DFT results

silver subfluoride (Ag₂F) (No. 164); PET-OMAD-S (machine-learned potential); arithmetic mean of the Voigt and Reuss shear moduli: 25.70 GPa; modulus of elasticity (Hill average): 71.14 GPa; second-order elastic constant C11: 127.6 GPa; second-order elastic constant C12: 70.30 GPa; second-order elastic constant C13: 84.77 GPa; second-order elastic constant C33: 229.2 GPa
B1 PbTe; PBEsol; arithmetic mean of the Voigt and Reuss shear moduli: 27.55 GPa; modulus of elasticity (Hill average): 68.67 GPa; second-order elastic constant C11: 126.7 GPa; second-order elastic constant C12: 4.36 GPa; second-order elastic constant C44: 15.08 GPa [experiment: shear modulus = 22.6 GPa, Young's modulus = 58 GPa, C11 = 107.95 GPa (altaite, 298 K), C12 = 7 GPa (single crystal, 300 K), C44 = 13.43 GPa (single crystal, 303.2 K)]
InCuNi (No. 107); MACE-MPA-0 (machine-learned potential); arithmetic mean of the Voigt and Reuss shear moduli: 28.20 GPa; modulus of elasticity (Hill average): 78.33 GPa; second-order elastic constant C11: 119.3 GPa; second-order elastic constant C12: 113.1 GPa; second-order elastic constant C13: 106.5 GPa; second-order elastic constant C33: 183.9 GPa
wurtzite AlN; PBEsol; arithmetic mean of the Voigt and Reuss shear moduli: 119.3 GPa; modulus of elasticity (Hill average): 299.0 GPa; second-order elastic constant C11: 379.9 GPa; second-order elastic constant C12: 137.3 GPa; second-order elastic constant C13: 107.3 GPa [experiment: shear modulus = 131 GPa, Young's modulus = 340 GPa (98% AlN ceramic), C11 = 410 GPa, C12 = 148.5 GPa (single crystal, 300 K), C13 = 99 GPa]